Simulation summary

HSE06@PBE run on NaLiAs2Se4 in Cm, 2 + 2 superlattice finished: theoretical bandgap = 0.8 eV
PBEsol run on MnFeCo in I4mm finished: heat of formation = 0.1 eV per atom
r2SCAN run on Mn3Cu3Sn2 in P-6m2, 1 + 1 superlattice finished: magnetic moment = 1.4 μ_B/atom
PET-MAD-S 1.6 (machine-learned potential) run on PbSi2Ge3 in Imm2 finished: θD from the mean sound velocity = 291.7 K
PBE run on InAlN2 in I-42d finished: average volume per atom = 13 Å³/atom
r2SCAN+SOC run on Au2Pd2In3Sn in Pmm2 finished: D(E) averaged from about 0.4 eV below to about 0.4 eV above EF = 0.350 states/eV per atom
Tersoff (force field) run on diamond-cubic germanium in Fd-3m finished: average volume per atom = 23 Å³/atom; vs experiment: volume = 22.63 Å³/atom (298 K, diffraction)
LDA (VWN) run on ScSbSe2Te, 2D sheet, two layers, turned 180°, Te over Se (remark: doubtful: the gap is so narrow that the bands may be crossed or inverted) finished: theoretical minimum direct energy gap = 0.035 eV